{"compound": "LiGaTe2", "space_group": "R-3m", "method": "PBEsol", "lowest zone-centre optic mode frequency (negative when imaginary) [cm^-1]": 50.56}
{"compound": "tetragonal W2CrO9", "space_group": "P4/mmm", "method": "PET-OMat-S (machine-learned potential)", "lowest zone-centre optic mode frequency (negative when imaginary) [cm^-1]": -234.5}
{"compound": "hcp Re", "system": "(11-20) biaxial strain, ε = +2%", "method": "PET-OMat-S (machine-learned potential)", "lowest zone-centre optic mode frequency (negative when imaginary) [cm^-1]": 83.76}
{"compound": "Cs4Ge3S3", "space_group": "Fmm2", "method": "PET-OMat-S (machine-learned potential)", "lowest zone-centre optic mode frequency (negative when imaginary) [cm^-1]": -112.7}
{"compound": "tetradymite-type Sb2SeTe2", "system": "-1.5% [11-20] uniaxial strain", "method": "LDA", "lowest zone-centre optic mode frequency (negative when imaginary) [cm^-1]": 50.57}
{"compound": "tetragonal Na4Cd2CS2", "space_group": "P4/mmm", "method": "PET-OMat-S (machine-learned potential)", "lowest zone-centre optic mode frequency (negative when imaginary) [cm^-1]": 35.98}
{"compound": "trigonal Pb2SSe", "space_group": "P3m1", "method": "WC", "remark": "doubtful", "lowest zone-centre optic mode frequency (negative when imaginary) [cm^-1]": 33.92}
{"compound": "In4BrClI2", "space_group": "Cm", "system": "at 1 GPa", "method": "PBEsol", "lowest zone-centre optic mode frequency (negative when imaginary) [cm^-1]": 24.48}
{"compound": "trigonal TiC", "space_group": "P3m1", "method": "PBE", "lowest zone-centre optic mode frequency (negative when imaginary) [cm^-1]": -199.6}
{"compound": "tetragonal TeSe3", "space_group": "P4/mmm", "system": "+1.6% [001] uniaxial strain", "method": "LDA", "lowest zone-centre optic mode frequency (negative when imaginary) [cm^-1]": 62.20}
{"compound": "hexagonal KCuAs", "space_group": "P63/mmc", "method": "SevenNet-l3i5 (machine-learned potential)", "lowest zone-centre optic mode frequency (negative when imaginary) [cm^-1]": 38.44}
{"compound": "zinc-blende AlP", "space_group": "F-43m", "system": "+3.6% uniaxial strain along [110]", "method": "PBE", "lowest zone-centre optic mode frequency (negative when imaginary) [cm^-1]": 412.0}
{"compound": "orthorhombic Cd3SeTe2", "space_group": "Imm2", "method": "PET-MAD-S 1.6 (machine-learned potential)", "lowest zone-centre optic mode frequency (negative when imaginary) [cm^-1]": 31.53}
{"compound": "rhombohedral ScGaN2", "space_group": "R-3m", "system": "in the ScInN2 lattice", "method": "PBE", "lowest zone-centre optic mode frequency (negative when imaginary) [cm^-1]": -90.85, "mean electronic dielectric constant ε∞": 10.48}
{"compound": "PbFCl-type CaFCl", "system": "at a pressure of 10 GPa", "method": "PBEsol", "lowest zone-centre optic mode frequency (negative when imaginary) [cm^-1]": 166.6, "mean electronic dielectric constant ε∞": 3.329, "static refractive index n(0) averaged over directions": 1.825, "extraordinary minus ordinary refractive index": -0.034, "experimental value": "CaFCl (P4/nmm) at ambient pressure: refractive index 1.635 (at 589 nm, along c)"}
{"compound": "orthorhombic RbKS3", "space_group": "Cmc21", "system": "+1.5% [001] uniaxial strain", "method": "PBEsol", "lowest zone-centre optic mode frequency (negative when imaginary) [cm^-1]": 51.46, "mean electronic dielectric constant ε∞": 4.167, "static refractive index n(0) averaged over directions": 2.041}